{"compound": "AgBiSnSe3", "space_group": "P3m1", "method": "HSEsol", "computed VBM–CBM gap [eV]": 0.37}
{"compound": "o-phosphorus pentoxide", "experiment": "P2O5 (amorphous): optical gap = 8.6 eV (UV absorption edge)", "method": "r2SCAN+rVV10", "computed VBM–CBM gap [eV]": 6.41}
{"compound": "RhPtGe", "space_group": "Pnma", "method": "DFT-r2SCAN", "computed VBM–CBM gap [eV]": 0.00}
{"compound": "NbNS4", "space_group": "P-1", "method": "DFT-HSE06", "computed VBM–CBM gap [eV]": 1.64}
{"compound": "Pb3WO6", "space_group": "Pc", "method": "DFT-HSE06", "computed VBM–CBM gap [eV]": 3.46}
{"compound": "SrFeH8", "space_group": "P4/nmm", "method": "DFT-HSE06", "computed VBM–CBM gap [eV]": 3.89}
{"compound": "MgNi3B2", "space_group": "P6422", "method": "DFT-r2SCAN", "computed VBM–CBM gap [eV]": 0.00}
{"compound": "AuBF4", "space_group": "Cmcm", "method": "DFT-HSE06", "computed VBM–CBM gap [eV]": 2.44}
{"compound": "SbSeI (antimony selenoiodide)", "space_group": "Pnma", "experiment": "optical gap = 1.63 eV (optical absorption)", "method": "DFT-HSE06", "computed VBM–CBM gap [eV]": 1.88}
{"compound": "BaS3 (barium trisulfide)", "space_group": "P-421m", "experiment": "BaS3 (P-421m): band gap = 2.51 eV (nanostructure, diffuse reflectance)", "method": "DD-r2SCANH with spin-orbit coupling", "computed VBM–CBM gap [eV]": 2.93}
{"compound": "TlGdAgTe4", "space_group": "P4/nmm", "method": "r2SCAN+rVV10", "computed VBM–CBM gap [eV]": 0.00}
{"compound": "NaCu2S2", "space_group": "P-3m1", "method": "DFT-r2SCAN", "computed VBM–CBM gap [eV]": 0.00}